Simulation summary

[PBEsol+DMFT] ordered Hf0.5Ti0.5Te2 (P2/m, No. 10): largest local d moment surviving at long times in the paramagnet = 0.140 μB, highest instantaneous on-site magnetic moment of the d electrons = 1.530 μB, quasiparticle mass enhancement = 1.118
[TM] IrSe2 (P42/mnm, No. 136): E_f = 0.0 eV/atom
[DFT (PBEsol)] AgSbF4 (P4/mmm): E_f = -1.8 eV/atom
[r2SCAN+D3(BJ)] CS2 (Pbcn, No. 60), at 6 GPa: V/N = 19 Å³ per atom
[SOGGA] Co2MnGa (P4/mmm), P4/mmm order with 67% unlike pairs (remark: doubtful: it includes the strain energy of another functional's geometry): E_f = -0.2 eV/atom; vs experimental value: Co2MnGa (Fm-3m): formation enthalpy -120 kJ/mol (powder, 298 K, high-temperature direct synthesis calorimetry)
[SG4] AgZnNbO4 (I-4): V/N = 16 Å³ per atom
[DFT-LDA] NbCu2CoAl2 (Pmma, No. 51), -2% uniaxial strain along [010]: average DOS within approximately ±0.4 eV of the Fermi level = 0.527 states/eV per atom, elastic strain energy = 1.307 meV per atom, uniaxial stress (tension positive) = -1.924 GPa
[DFT (r2SCAN)] CaLaNi4As4 (P4/mmm): E_f = -0.8 eV/atom
[DFT (r2SCAN)] ordered Ba0.5Sr0.5S0.5Te0.5 (R3m, No. 160): Θ_D (elastic) = 230.1 K
[PBEsol+SOC] CsErO2 (R-3m): highest spin magnetic moment among all atomic sites = 2.705 μB, largest single-atom μ_orb (magnitude) = 4.097 μB
[SevenNet-l3i5 (machine-learned potential)] ScYSe3 (P21/m, No. 11), on the lattice of ScBiSe3: Voigt–Reuss–Hill shear modulus = 16.68 GPa, isotropic Young's modulus in the Voigt–Reuss–Hill (VRH) scheme = 42.10 GPa, Poisson's ratio (Voigt–Reuss–Hill average) = 0.262, longitudinal wave velocity of the polycrystalline aggregate = 3.493 km/s, transverse elastic wave velocity in the polycrystal = 1.984 km/s, Θ_D (elastic) = 213.6 K
[DFT (PBEsol)] Nb3MoAl2B2 (P3m1, No. 156): elastic stiffness constant C33 = 265.5 GPa, elastic stiffness constant C44 = 140.9 GPa, Poisson's ratio (Voigt–Reuss–Hill average) = 0.232, longitudinal wave velocity of the polycrystalline aggregate = 7.029 km/s, transverse elastic wave velocity in the polycrystal = 4.150 km/s, Θ_D (elastic) = 559.7 K